Calculations on cubic Pb2AlTaO6 (Fm-3m, #225) (under an applied pressure of 1.5 GPa) with HSE06 yield a V/N of 11.9 Å3/atom.

Calculations on tetragonal MnPtCu2 (I4/mmm, #139) with r2SCAN yield an E_form of -0.32 eV per atom.

Calculations on monoclinic Cu2Te2S (C2/m, #12) with r2SCAN+SOC yield a V/N of 22.7 Å3/atom.

With PBEsol, we obtain for cubic MgTiIr2 (Fm-3m, #225) a bulk modulus B_0 of 216 GPa.

Calculations on rhombohedral PbZnSe2 (R3m, #160) with HSE06 yield a calculated smallest direct gap of 1.851 eV.

With LDA, we obtain for TiMoGe2Si2 (Amm2) (-2% uniaxial strain along [001]) a calculated energy band gap of 0.00 eV.

Calculations on rhombohedral NaScS2 (R3m, #160) with MS2 yield a hole effective mass (harmonic mean over directions) of 0.555 m₀.

With r2SCAN, we obtain for Ba2CoAgC (P4/mmm) (at 3 GPa) (remark: without LO-TO splitting) a highest phonon wavenumber at q = 0 (without LO–TO splitting) of 707 cm-1.

Calculations on tetragonal Ti2PdNiZn2In2 (P-4m2, #115) with PBEsol (remark: without LO-TO splitting) yield a highest phonon wavenumber at q = 0 (without LO–TO splitting) of 254 cm-1.

Calculations on CsLiCdTe2 (I-4m2) with RS-DDH yield a calculated smallest direct gap of 2.541 eV.

With HSE06, we obtain for PdNi2Al (P4/mmm) an E_form of -0.59 eV per atom.

With HSE06, we obtain for tetragonal Ti4Ni4In2BiSb (I-4, #82) ((001) biaxial strain, ε_∥ = -1.5%, ε_⊥ = 0) a mean nearest-neighbour distance of 2.513 Å, a shortest Ti nearest-neighbour distance of 2.486 Å and a longest Ti bond length in the first coordination shell of 3.032 Å.

With WC, we obtain for tetragonal InAlP2 (P-4m2, #115) (ε_biax = +3% in the (001) plane) a V/N of 23.7 Å3/atom.

Calculations on tetragonal Zr2Rh2AsP (P-4m2, #115) with r2SCAN yield a conduction-band effective mass of 0.41 m₀.

Calculations on trigonal NiAuAl2 (P3m1, #156) with rSCAN yield a V/N of 14.8 Å3/atom.

Calculations on rhombohedral RuIr3O8 (R-3, #148) with PBEsol yield an electron-phonon resistivity at 300 K of 21.8 μΩ-cm.

Calculations on triclinic CuAgSe4O10 (P-1, #2) with PBEsol+U yield a magnetic moment per atom of 0.00 μB per atom.

Calculations on rhombohedral Be3ZnS3Te (R3m, #160) with HSE06 yield a calculated smallest direct gap of 2.438 eV.

With TASK, we obtain for orthorhombic InAl4As3Sb2 (Imm2, #44) a conduction-band effective mass of 0.22 m₀.

Calculations on In2GaAs2Sb (P3m1) (+1.6% uniaxial strain along [0001], other dimensions held) with LDA yield a D(E) averaged from about 0.2 eV below to about 0.2 eV above E_F of 0.073 states/eV per atom.

With PBEsol, we obtain for rhombohedral SrCdSn2O6 (R3, #146) a calculated energy band gap of 1.70 eV.

With SevenNet-l3i5 (machine-learned potential), we obtain for rhombohedral Cs2KAl3Bi3H3 (R3, #146) a polycrystalline shear modulus in the Voigt-Reuss-Hill approximation of 7.04 GPa, a VRH Young's modulus of 17.96 GPa, a maximum zone-centre vibrational frequency of the computational cell of 1345 cm-1, an enthalpy of mixing ΔH_mix from the P3m1 end members CsAlBiH and KAlBiH of 2.603 meV atom⁻¹, a Poisson's ratio ν_H in the Hill approximation of 0.276 and a v_L (polycrystal) of 2.205 km s⁻¹.

With HSE06, we obtain for CdHgZn2Te4 (Cm) (+2% uniaxial strain along [100]) a longest Cd bond length in the first coordination shell of 2.855 Å and an average transverse strain of -0.507 %.

With optB86b-vdW, we obtain for trigonal SrAgZn2Si2 (P-3m1, #164) a V/N of 19.3 Å3/atom.

With MS-B86bl, we obtain for tetragonal V2Mn (I4/mmm, #139) a V/N of 12.2 Å3/atom.

Calculations on PtAu3 (Pmmm) with HSE06 yield a calculated energy band gap of 0.00 eV.

Calculations on trigonal Al4N3Sb (P3m1, #156) (under an applied pressure of 3 GPa) with r2SCAN+SOC yield a D(E) averaged from about 0.2 eV below to about 0.2 eV above E_F of 0.115 states/eV per atom.

Calculations on kesterite Cu2ZnSnSe4 (I-4) (-0.5% biaxial strain in the (100) plane) with PET-OMat-S (machine-learned potential) yield a lowest q = 0 optical phonon frequency ν_opt (minus sign if imaginary) of 56.50 cm-1.

Calculations on tetragonal Hf2Ni2GaSb (I-42d, #122) with r2SCAN yield a V/N of 17.7 Å3/atom.

With vdW-DF3-opt2, we obtain for rhombohedral Se (R-3) (at 6 GPa) (remark: without LO-TO splitting) a highest phonon wavenumber at q = 0 (without LO–TO splitting) of 193 cm-1. When Se (chain-structured selenium, P3121) at ambient pressure is measured, the highest zone-centre phonon is 236 cm⁻¹ (powder, Raman spectroscopy).

Calculations on cubic AgGeSb (F-43m, #216) with PBEsol yield an E_form of 0.15 eV per atom.

With r2SCAN, we obtain for zinc-blende AlAs (F-43m) (+3% shear strain between [001] and [110]) an E_strained − E_unstrained of 3.741 meV atom⁻¹ and a shear stress τ of 1.748 GPa.